Simulation summary

trigonal Se (P3121)
functional: PBE+SOC
average volume per atom: 29.9 Å³ per atom
experiment: volume 27.10 Å³/atom (diffraction)

MoTiTe4 (No. 187), +1% uniaxial strain along [1-100]
functional: rev-vdW-DF2
average volume per atom: 26.2 Å³ per atom

MgZnSi2N4 (Pc), at 5 GPa
functional: PET-MAD-S 1.6 (machine-learned potential)
average volume per atom: 10.2 Å³ per atom

rutile TiO2, -1.5% biaxial strain in the (100) plane
functional: rigid-ion Morse (force field)
average volume per atom: 10.3 Å³ per atom
experiment: unstrained TiO2 (P42/mnm): volume 10.39 Å³/atom (diffraction)

10H-ZnS (P63mc), +1% biaxial strain in the (0001) plane
functional: PET-MAD-S 1.6+D3(BJ) (machine-learned potential)
average volume per atom: 19.5 Å³ per atom
experiment: unstrained ZnS (10-layer polytype, P63mc): volume 19.76 Å³/atom (diffraction)

ordered MgS0.25Se0.25Te0.5 (No. 156)
functional: MACE-MPA-0 (machine-learned potential)
average volume per atom: 29.7 Å³ per atom

MgCdTe2 (P3m1)
functional: optB88-vdW
average volume per atom: 35.3 Å³ per atom

ZnMg2O3 (No. 12), +1.5% biaxial strain in the (001) plane
functional: MACE-MPA-0 (machine-learned potential)
average volume per atom: 10.0 Å³ per atom

MoSSe (P3m1)
functional: GFN1-xTB (tight binding)
remark: doubtful: it relaxed to a cell whose proportions differ from the given one's by over 8%
average volume per atom: 19.0 Å³ per atom

CuAu-I-type GaAs0.5Sb0.5
functional: PBEsol
average volume per atom: 25.6 Å³ per atom

CoFe7 (No. 71), +1% biaxial strain in the (001) plane
functional: MACE-MPA-0 (machine-learned potential)
average volume per atom: 12.0 Å³ per atom

simple cubic BiBaO3, started as R32
functional: MACE-MPA-0 (machine-learned potential)
average volume per atom: 17.3 Å³ per atom
experiment: BiBaO3 (C2/m): volume 16.51 Å³/atom (diffraction)

Co3Pd (Imm2), spins alternating (100) planes
functional: PBE
average volume per atom: 12.3 Å³ per atom

FeRbF4 (No. 123), +2% biaxial strain in the (001) plane
functional: r²SCAN
average volume per atom: 16.6 Å³ per atom
experiment: unstrained FeRbF4 (Pbcm): volume 15.10 Å³/atom (diffraction)

Si2C3 (No. 74)
functional: MACE-MPA-0 (machine-learned potential)
remark: doubtful: it relaxed to a cell whose proportions differ from the given one's by over 8%
average volume per atom: 9.4 Å³ per atom

PbSiCSn (No. 8)
functional: PET-OMat-S (machine-learned potential)
average volume per atom: 21.4 Å³ per atom

TiPbBa2O6 (No. 123)
functional: PBE
average volume per atom: 14.8 Å³ per atom

CuPt-ordered In0.5Ga0.5Sb
functional: PBE
average volume per atom: 33.6 Å³ per atom

alpha-cristobalite SiO2 (P41212), +3% biaxial strain in the (110) plane
functional: PET-OMAD-S (machine-learned potential)
average volume per atom: 15.8 Å³ per atom
experiment: unstrained SiO2 (P41212): volume 14.11 Å³/atom (10 K, diffraction)

Zn7Nb6 (No. 166), -4.5% biaxial strain in the (0001) plane
functional: SevenNet-0 (machine-learned potential)
average volume per atom: 15.3 Å³ per atom

ZrPbO3 (No. 99)
functional: r²SCAN
average volume per atom: 14.6 Å³ per atom
experiment: ZrPbO3 (Pbam): volume 14.27 Å³/atom (100 K, diffraction)

AgGaSn (I4mm), +1% biaxial strain in the (001) plane
functional: MACE-MPA-0 (machine-learned potential)
average volume per atom: 21.7 Å³ per atom

Au4BeO6 (No. 166)
functional: optB88-vdW
average volume per atom: 15.0 Å³ per atom

FeTeSe (Pmn21), +1.5% uniaxial strain along [010]
functional: PET-OMat-S (machine-learned potential)
average volume per atom: 19.0 Å³ per atom